Task: estimate the LDA result for the (11-20) surface plane of ordered Cd0.5Zn0.5O (#156) (thickness t = 6.8 Å).
Answer: ionization potential (IP) 6.23 eV

In experiments on CSi (P63mc), the volume is 10.34 Å³/atom (diffraction).
Q: What does r2SCAN give for 2H-CSi?
A: The mean atomic volume is 10.3 Å³/atom.

Q: What does LDA give for the (100) surface of Cu3Al (Pmmn) (8.5 Å film) (remark: doubtful: it includes the strain energy of another functional's geometry)?
A: The surface energy per unit area is 1.74 J m⁻².

Task: estimate the PBEsol+D3 result for the (10-11) surface plane of KO3Sb (#148) (thickness t = 13.6 Å).
Answer: calculated E_gap 2.61 eV

Q: What does PBEsol give for Al6As3PSb2 (#8)?
A: The bulk elastic modulus is 67 GPa.

Q: What does PBEsol give for a (001) film of MnP (thickness ≈ 9 Å, As substituted for the outermost P) (remark: doubtful: the cells may be in different spin or electronic states, so their differences needn't come from the stated change)?
A: The density of states within about 0.2 eV of the Fermi energy is 0.743 states/eV per atom, the electron spin polarization in an energy window around E_F is -12.97 % and the highest spin magnetic moment among all atomic sites is 2.088 Bohr magnetons.

Measurements on AgCl (cerargyrite, Fm-3m) find a density of 5.56 g/cm³ (given as specific gravity).
Task: estimate the PBE result for B3 AgCl.
Answer: length of lattice vector a 6.052 Å, D_calc 4.294 g/cm^3, mean nearest-neighbour (NN) spacing 2.621 Å and average distance from Ag to its 4 nearest neighbors 2.621 Å

Q: What does r2SCAN give for the (001) surface plane of N5Ta4 (#87) (thickness t = 8.5 Å)?
A: The surface energy per unit area is 1.69 J m⁻².

In the lab, undoped Si3N4 (P31c) shows an optical gap of 5.6 eV (powder, diffuse reflectance edge).
Q: What does PBE give for O substituting for N (site 3 of 4) in alpha-Si3N4 (P31c) (1 in 16)?
A: The calculated largest gap near E_F is 2.573 eV and the calculated energy separation between the highest filled and lowest empty states is 0.000 eV.

Q: What does MACE-MPA-0 (machine-learned potential) give for MoP2 (#12)?
A: The Hill shear modulus is 88.65 GPa and the aggregate Young's modulus Y (VRH) is 225.9 GPa.

Task: estimate the r2SCAN result for Heusler Ag2LiSn.
Answer: density of states within about 0.4 eV of the Fermi energy 0.239 states/eV per atom

Q: What does PBE0@PBE give for the (11-20) surface plane of ordered Cd0.5Zn0.5S (#160) (thickness t = 4.0 Å)?
A: The EA is 3.09 eV.